[r²SCAN+D4] fcc Ir (Fm-3m): lattice constant a = 3.835 Å; vs measured: a = 3.84 Å
[optB88-vdW] tetragonal AgGaS2: calculated least direct gap = 0.87 eV; vs measured: band gap 2.58 eV
[HSE06] Rh2 Sm1 (Fd-3m) (remark: 4f moments left out): magnetic moment = 0.00 μB per atom; vs measured: saturation moment per atom 0.11 μB (polycrystal, 2 K, vibrating sample magnetometry at 5 T)
[PBE0] tetragonal ZrO2: static dielectric constant = 52.2; vs measured: static permittivity 26 (tetragonal, ceramic, 298 K, at 100 kHz)
[revTPSS] Cs2 Hg6 S7 (P42nm): calculated band gap = 0.75 eV; vs measured: band gap 1.61 eV
[revPBE+D3] monoclinic EuPO4: lattice constant a = 6.409 Å, lattice constant b = 6.947 Å, lattice constant c = 8.106 Å, cell angle β = 126.37 degrees; vs measured: b = 6.864 Å (powder X-ray diffraction, on the paper's own axes)
[HSE06] Ga2 Ru1 (Fddd): calculated band gap = 0.57 eV; vs measured: optical gap 0.85 eV (298 K)
[HSEsol] Ca2 Fe2 O5 (Pnma): calculated least direct gap = 3.25 eV
[BLYP] SmScO3 (Pnma): lattice constant a = 5.856 Å, lattice constant b = 8.123 Å, lattice constant c = 5.596 Å; vs measured: a = 5.759, b = 7.963, c = 5.528 Å (orthorhombic perovskite, Pnma setting, powder X-ray diffraction, on the paper's own axes)
[HSE06+D3] Bi6 Cu3 I1 S10 (Pnma): formation energy = -0.39 eV per atom
[r2SCAN] pyrochlore Y2Ti2O7: formation energy = -3.65 eV per atom; vs measured: formation enthalpy -3870 kJ/mol (powder, 298.15 K, oxide melt solution calorimetry)
[PBE] Br1 Na1 O3 (P213): elastic constant C33 = 46.0 GPa, elastic constant C44 = 14.3 GPa, elastic constant C66 = 14.3 GPa; vs measured: C44 16.5 GPa (77 K, ultrasonic pulse superposition)
[r²SCAN+rVV10] hcp Re (P63/mmc): longitudinal speed of sound = 5.53 km/s, transverse speed of sound = 2.95 km/s, Debye temperature = 401 K; vs measured: longitudinal speed of sound 5360 m/s (hcp, 293 K), transverse speed of sound 2930 m/s (hcp), Debye temperature 430 K (hcp)
[BLYP] CeNiC2 (Amm2): elastic constant C33 = 199 GPa, elastic constant C44 = 88.8 GPa, elastic constant C66 = 54.3 GPa
[vdW-DF2] zircon-type TbVO4: elastic constant C33 = 278 GPa, elastic constant C44 = 44.5 GPa, elastic constant C66 = 17.5 GPa; vs measured: C66 13.1 GPa
[HSE06] B20 MnSi (P213): spin moment of Mn = 3.44 μB; vs measured: ordered moment 0.4 μB (B20, for Mn, approximate, low-temperature helical phase)